| Crystal | Space group | Case | Method | Remark | Magnetic moment [μB/atom] | lab value |
|---|---|---|---|---|---|---|
| C12H11Cl3CoN6 | P-1 | P = 0.5 GPa | RS-DDH | - | 0.1 | - |
| Ni2Co3Mn3 | Immm | under biaxial strain of +3% in the (100) plane, other dimensions fixed | DFT (r2SCAN) | - | 2.0 | - |
| delafossite CuFeO2 | R-3m | - | DFT (PBEsol) | doubtful: it relaxed to a cell whose proportions differ from the given one's by over 8% | 0.3 | saturation moment per atom = 1.25 μB (delafossite, rhombohedral, powder, in a saturating field, 8 K, pulsed-field magnetization) |
| Pd8Mn | I4/mmm | under biaxial strain of -1.5% in the (110) plane, other dimensions fixed | HSE12 | - | 0.8 | - |
| Zr2FeIr2CoAl2 | P-4m2 | +0.5% uniaxial strain along [001] | DFT (PBEsol) | - | 0.1 | - |
| TiMoZrHfO8 | P222 | +0.8% uniaxial deformation along [010] | DFT (r2SCAN) | - | 0.2 | - |
| Nb2CoLaO7Br | P4/mmm | - | AM05 | - | 0.3 | - |
| Co2Ta | Fd-3m | uniaxial ε_[111] = -4.5%, ε_⊥ = 0 | DFT (PBEsol) | - | 0.2 | - |
| Mn4GaSn3 | R3 | - | DFT (PBEsol) | - | 1.1 | - |
| MnCrO2F2 | Cmmm | - | MS-PBEl | - | 1.2 | - |
| Mn4S3Se | P3m1 | - | DFT (PBEsol) | - | 2.5 | - |
| FeRu2Co2Pt4 | Cm | - | DFT (r2SCAN) | - | 1.2 | - |